{"formula": "α′-CoFe", "case": "-2% axial strain in the [110] direction", "xc": "DFT-PBE", "density [g/cm³]": 8.373, "mean distance to the nearest neighbour [Å]": 2.440, "shortest distance from Fe to its first shell of neighbours [Å]": 2.440, "longest distance from Fe to its first shell of neighbours [Å]": 2.469, "mean transverse strain [%]": 0.618, "measured": "unstrained CoFe (wairauite, Pm-3m): density 8.2 g/cm³"}
{"formula": "InAlO3", "sg": "I4/mcm", "xc": "DFT-PBE", "density [g/cm³]": 6.166, "mean distance to the nearest neighbour [Å]": 1.955, "lattice constant a [Å]": 5.322, "lattice constant c [Å]": 7.220, "mean distance from the In site to its 4 nearest neighbours [Å]": 2.233}
{"formula": "orthorhombic InGaPSb", "sg": "Pmm2, orthorhombic", "xc": "DFT-PBE", "density [g/cm³]": 4.980, "mean distance to the nearest neighbour [Å]": 2.559, "lattice constant a [Å]": 4.253, "lattice constant b [Å]": 4.314, "lattice constant c [Å]": 6.129, "mean distance from the P site to its 4 nearest neighbours [Å]": 2.546}
{"formula": "titanium dioxide-II", "sg": "Pbcn, orthorhombic", "xc": "DFT-PBEsol", "density [g/cm³]": 4.355, "mean distance to the nearest neighbour [Å]": 1.868, "lattice constant a [Å]": 4.539, "lattice constant b [Å]": 5.497, "lattice constant c [Å]": 4.881, "mean distance from the Ti site to its 6 nearest neighbours [Å]": 1.967, "measured": "density 4.33 g/cm³ (columbite TiO2-II), a = 4.531, b = 5.501, c = 4.906 Å (powder, on the paper's own axes)"}